DFT results

PET-OMAD-S (machine-learned potential) predicts that trigonal ordered Cd₀.₅Hg₀.₅Te (P3m1) has a second-order elastic constant C44 of 9.90 GPa, a VRH Poisson's ratio of 0.366, a vL (polycrystal) of 2.832 km s⁻¹, a transverse sound velocity vt of the polycrystalline aggregate of 1.301 km s⁻¹ and a Debye characteristic temperature from elastic data of 134.2 K. hybrid DFT (HSE06) gives a two-dimensional (2D) nanosheet of PbSnO₂ (+1.5% uniaxial strain along the shortest lattice vector) a theoretical direct gap Eg,dir of 3.433 eV. DFT (PBE) gives orthorhombic Ba₂ZrTiO₆ (Pmm2) an electron effective mass m* of 0.73 m_0. DFT (PBEsol) gives FeMnNi (I4mm) (remark: not the ground state) an electronic DOS in a window of about ±0.2 eV centered on the Fermi energy of 1.430 states/eV per atom, a mean carrier speed at the Fermi energy of 2.261 10⁵ m/s, a spin polarisation in the vicinity of the Fermi level of 40.52 % and a maximum spin magnetic moment on a single atom of 2.219 μ_B. Stillinger-Weber (force field) gives a two-dimensional (2D) nanosheet of WS₂ (biaxial in-plane strain ε = -1%) a lowest zone-centre optic mode frequency (negative when imaginary) of 277.4 1/cm. DFT (PBEsol) gives tetragonal Hf₂Nb₂VN₅ (I4/mmm) a formation enthalpy of -1.49 eV per atom. DFT (PBEsol) gives orthorhombic BaPbZr₂O₆ (Pmm2) a formation enthalpy of -2.97 eV per atom. DFT (PBE) gives trigonal Si₃Ge₂Sn (P3m1) an electronic DOS in a window of about ±0.2 eV centered on the Fermi energy of 0.067 states/eV per atom. DFT (r2SCAN) predicts that erniggliite (Tl₂As₂SnS₆) (+2.4% biaxial (0001) strain at constant perpendicular cell length) has a mean nearest-neighbour (NN) spacing of 2.486 Å, a shortest S–X distance (X in the first shell) of 2.267 Å and a d_max from S to its first coordination shell of 2.267 Å. DFT (PBEsol) predicts that trigonal Mg₃SSeTe (P3m1) has a second-order elastic constant C13 of 30.71 GPa, a second-order elastic constant C33 of 76.37 GPa, a second-order elastic constant C44 of 11.60 GPa, a VRH Poisson's ratio of 0.356, a vL (polycrystal) of 4.498 km s⁻¹ and a transverse sound velocity vt of the polycrystalline aggregate of 2.127 km s⁻¹. rev-vdW-DF2 gives tetragonal MgGeO₂ (P4mm) a volume of 15.5 Å3/atom. PET-OMat-S (machine-learned potential) gives CrFeCoCu (F-43m) a second-order elastic constant C11 of 138.2 GPa, a second-order elastic constant C12 of 183.4 GPa and a second-order elastic constant C44 of 86.39 GPa. PBE+D3(BJ) gives trigonal Al₄TeSe₂S (P3m1) a volume of 25.2 Å3/atom. DFT (r2SCAN) gives orthorhombic Ba₂SrTi₃O₉ (Pmm2) (-1% [100] uniaxial strain) a strain energy per atom of 1.028 meV atom⁻¹ and a uniaxial tensile stress (negative in compression) of -2.528 GPa. HSE06@PBE predicts that LiSbOS (R3m) has a theoretical energy band gap of 2.20 eV. PBE+D3(BJ) gives trigonal ordered GaSe₀.₇₅S₀.₂₅ (P3m1) (remark: without LO-TO splitting) an ω_max(Γ) of 324 1/cm. In the lab, GaSe0.75S0.25 (alloy, P-6m2) shows a highest zone-centre phonon of 324.9 cm⁻¹ (300 K, Raman scattering). PET-MAD-S 1.6 (machine-learned potential) gives H2YGaO4 (Pm) (-3% biaxial strain in the (001) plane) a strain energy per atom of 11.60 meV atom⁻¹ and an average in-plane stress (tensile positive) of -6.749 GPa. MACE-MPA-0+D3(BJ) (machine-learned potential) gives Mg3Cd2O5 (Immm) (+3% biaxial strain in the (001) plane, other dimensions held) a strain energy per atom of 19.20 meV atom⁻¹ and an average in-plane stress (tensile positive) of 8.729 GPa. PBE0 predicts that cubic CoSbS (P2₁3) has a theoretical energy band gap of 2.01 eV. When CoSbS (Pbca) is measured, the band gap is 0.62 eV (single crystal, 10 K, absorption edge in optical conductivity). HSE06@PBE gives Cd2ZnBr6 (P-3m1) (on the lattice of Cd2ZnCl6) a theoretical energy band gap of 3.95 eV. DFT (PBE) predicts that CdZn2Te3 (P3m1) has a volume of 31.7 Å3/atom. DFT (PBEsol) gives a sheet of WMoSe4 (+3.6% uniaxial strain in its plane, at right angles to a shortest lattice vector) a theoretical direct gap Eg,dir of 1.425 eV. DFT (r2SCAN) gives cubic ordered Ge₀.₅Sn₀.₅ (Fm3̄m) a second-order elastic constant C44 of 12.86 GPa, a VRH Poisson's ratio of 0.330, a vL (polycrystal) of 3.830 km s⁻¹, a transverse sound velocity vt of the polycrystalline aggregate of 1.930 km s⁻¹ and a Debye characteristic temperature from elastic data of 224.6 K. PET-OMat-S (machine-learned potential) gives tetragonal PtPd₂NiSi₂ (P4̄m2) ((100) biaxial strain, ε = -0.75%) a volume of 14.9 Å3/atom.